- MnCu3Te4 (P-43m): r2SCAN+rVV10 enthalpy of formation -0.18 eV per atom
- CuAg2GeSe4 (I-42m), (213) surface plane: r2SCAN+rVV10 γ_surf 0.52 J m-2
- Nb2Cd2O7 (Fd-3m): HSE06 hybrid DFT theoretical E_gap 3.56 eV
- CuMgO2 (Cmme): r2SCAN+rVV10 maximum on-site magnetic moment 0.55 μB, magnetisation μ0M 0.00 T, lowest energy among non-FM spin configurations, referenced to FM -96 meV per magnetic atom
- ZnCu2SiSeS3 (Pc): r2SCAN+rVV10 net spin moment 0.00 μ_B/atom
- Ti4N5 (I4/m), neutral v(N) defect: r2SCAN meta-GGA ΔM_tot per vacancy 0.00 μB
- V6Fe7 (R-3m), (11-26) surface: r2SCAN meta-GGA γ_surf 2.55 J m-2
- SnAg3Te3 (R-3): r2SCAN meta-GGA incompressibility 37 GPa
- Y(SeH)2Br (P21/m): r2SCAN meta-GGA theoretical minimum direct band gap 2.17 eV
- Ti15CrS32 (R-3m): r2SCANh theoretical E_gap 0.00 eV
- Ir17CoMg36 (P4/mmm): r2SCAN meta-GGA calculated density 7.81 g/cm3, atomization energy per atom 3.79 eV per atom, density of states at the Fermi level 0.31 per eV per atom
- Th3Ni3Sb4 (I-43d), (110) surface, no spin: r2SCAN+rVV10 E_vac − EF 4.23 eV
- In4Pt4K3 (I-43m): r2SCAN meta-GGA enthalpy of formation -0.46 eV per atom
- HfIrCu (Cmcm), (011) surface: r2SCAN meta-GGA γ_surf 2.19 J m-2
- CaFe3O5 (Cmcm): r2SCAN meta-GGA shear modulus μ 82 GPa, elastic modulus 214 GPa
- Sc4Se3S (Cmmm), (010) surface plane: r2SCAN meta-GGA γ_surf 0.54 J m-2
- InZn2Sr2 (C2/c): r2SCAN meta-GGA calculated density 5.07 g/cm3, ΔE vs. competing phases 5 meV/atom, atomization energy per atom 2.15 eV per atom, density of states at the Fermi level 0.43 per eV per atom
- Al3Hf3C5 (P63/mmc), dilute Se impurity: r2SCAN meta-GGA heat of solution of selenium on the carbon sublattice 0.85 eV, solution energy of Se on the C site at saturation 2.50 eV, relaxation volume of Se on the C site 14.9 Å^3
- cubic AlSb, (110) surface plane, against: CdTe: band alignment (HSE06, as a correction to r2SCAN+rVV10) conduction-band discontinuity ΔEC with respect to CdTe (HSE06 hybrid functional) 0.71 eV, HSE06 hole injection barrier from CdTe -0.57 eV, lower of the HSE06 electron and hole injection barriers from CdTe -0.57 eV
- BaSr2O3 (P-3m1), interstitial F: the study of a defect (r2SCAN, against HSE06's band edges) defect formation energy E_f (EF at midgap, most favorable chemical potentials) 1.61 eV, interstitial formation energy at mid-gap (elemental reference) -2.46 eV
- ThBi2 (P4/nmm): r2SCAN+rVV10 calculated density 11.34 g/cm3, ΔE vs. competing phases -56 meV/atom, atomization energy per atom 4.51 eV per atom, density of states at the Fermi level 0.35 per eV per atom
- Sn16CdSr15O48 (I-42m): HSE06 hybrid DFT theoretical E_gap 3.48 eV
- δ-TaN, (100) surface plane: r2SCAN meta-GGA E_vac − EF 2.86 eV; vs observed: TaN (phase not stated): work function = 4.3 eV (film, approximate, gate metal)
- VLiCs2O4 (Cmc21): HSE06 hybrid DFT theoretical minimum direct band gap 5.70 eV, theoretical Eg^SOC 5.62 eV; vs observed: band gap = 3.7 eV (orthorhombic Cmc21, powder, UV-vis-NIR diffuse reflectance)
- SnZnSbAs (Cc): the study of doping limits (r2SCAN+rVV10, against HSE06's band edges) n-type dopability limit below the conduction-band minimum (CBM) -0.08 eV, EF − EV at the p-type doping limit -0.40 eV
- Zn2Pd3Er (P-3m1), (01-11) surface plane: r2SCAN meta-GGA γ_surf 1.33 J m-2
- OsPS (P21/c): r2SCAN+rVV10 calculated density 9.29 g/cm3, ΔE vs. competing phases 71 meV/atom, atomization energy per atom 5.65 eV per atom; vs observed: density = 9.24 g/cm³ (arsenopyrite type, 298 K, X-ray density)
- TiMnB3 (Cmcm): r2SCAN meta-GGA volume 8.5 A^3/atom
- CuAu-I-type PdMn, (101) surface plane, slab: large: RPBE sulfur adsorption energy calculated with the RPBE functional -1.64 eV
- RhMg2Ce (Cmcm), spin-restricted: r2SCAN meta-GGA calculated density 5.54 g/cm3, atomization energy per atom 3.63 eV per atom, density of states at the Fermi level 0.904 per eV per atom
- Sn4Ca7SrSe16 (C2/m): HSEsol volume 28.4 A^3/atom
- Ga2SeS (R3m): r2SCAN+rVV10 enthalpy of formation -0.71 eV per atom